According to r2SCAN+rVV10, LiB2CN [Pbcm, no. 57] has a density of 2.13 g/cm^3, an energy relative to competing phases of 51 meV/atom and an atomisation energy per atom of 6.13 eV atom⁻¹.
At the r2SCAN+rVV10 level, Cd4KAs3 [P4/mmm, no. 123] shows a net magnetic moment μ of 0.00 μB per atom.
According to isotropic Eliashberg theory in PBEsol, V3Re3OsSi [R-3m] has a superconducting T_c within the isotropic approximation to Eliashberg theory of 0.0 K.
At the r2SCAN+rVV10 level, PbFCl-type barium hydride chloride shows a highest zone-centre vibrational wavenumber excluding the longitudinal-optical (LO) shift of 910 cm-1, a frequency ω of the phonon with the highest infrared intensity of 747 cm-1, a strength of the most intense infrared absorption line normalised to the summed strength of all lines of 65 %, an IR intensity of the strongest mode of 2156 km/mol per formula unit and a summed intensity of all IR-active modes per unit volume of 48.01 km/mol per Å³.
According to r2SCAN+rVV10, Zn2Rb2TeS4 [C2/m, no. 12] has a lowest optical phonon frequency at Γ of 56 cm-1 and a highest phonon frequency at Γ with the non-analytical term correction of 325 cm-1.
At the HSE06 level, AlI2Br [Cmc21, no. 36] shows a calculated E_g of 4.08 eV.
According to r2SCAN with spin-orbit coupling, MgBaGe [P4/nmm, no. 129] has a r²SCAN bandgap E_g with SOC of 0.00 eV.
According to r2SCAN, InNi2Tm4Ge4 [C2/m, no. 12] has a volume per atom of 18.9 Å^3/atom. Measurements on it find a volume of 19.06 Å³/atom (293 K, diffraction).
At the r2SCAN level, In2(CN2)3 [C2/m] shows a calculated E_g of 2.79 eV.
According to r2SCAN, averaged at 300 K, In2S3 [P-3m1] has an average effective mass of holes of 2.55 m_0.
According to r2SCAN, TlPd2Th [Fm-3m, no. 225] has a net magnetic moment μ of 0.00 μB per atom.
At the HSE06 level, PdK3F5 [C2/m, no. 12] shows a calculated E_g of 3.65 eV.
At the r2SCAN+rVV10, averaged at 300 K level, TiCaN2 [P63/mmc, no. 194] shows an average effective mass of holes of 0.71 m_0.
At the r2SCAN level, Y2CI [P63/mmc, no. 194] shows a net magnetic moment μ of 0.00 μB per atom.
According to HSE06, CuLuSeS [P21/m, no. 11] has a calculated lowest direct bandgap of 2.41 eV.
According to r2SCAN+rVV10, NaNbN2 [Cm] has a volume per atom of 11.9 Å^3/atom.
According to r2SCAN, Y4PtTe3 [Pm-3m] has a solar absorptivity of a planar surface of 55 %, a −Re(ε)/Im(ε) at a wavelength of 633 nm of 0.00, a 633 nm reflectivity of 23 % and a daylight transmittance at a film thickness of 10 nm of 69 %.
At the r2SCAN+rVV10 level, KYCdTe3 [R3m] shows a volume per atom of 35.0 Å^3/atom.
At the r2SCAN+U level, BaAgCoF6 [I-4] shows a volume per atom of 13.8 Å^3/atom.
According to the Bethe-Salpeter equation for an X-ray absorption spectrum (on r2SCAN's bands), K2BF6H [R3m, no. 160] has a X-ray absorption cross section at the first maximum of the boron K edge from the Bethe–Salpeter equation of 21.966 Mb.
According to r2SCAN, Zr2B2S [P-6m2, no. 187] has a volume per atom of 13.2 Å^3/atom.
At the optB86b-vdW level, SrCaN [P3m1] shows a density of 3.02 g/cm^3, an energy relative to competing phases of 20 meV/atom and a total DOS at the Fermi energy of 0.30 per eV per atom.
At the HSE06 level, ordered CaMgGe0.5Si0.5 [P4mm, no. 99] shows a calculated E_g of 0.50 eV.
According to evGW0, YKSe2 [R-3m, no. 166] has a calculated E_g of 3.76 eV.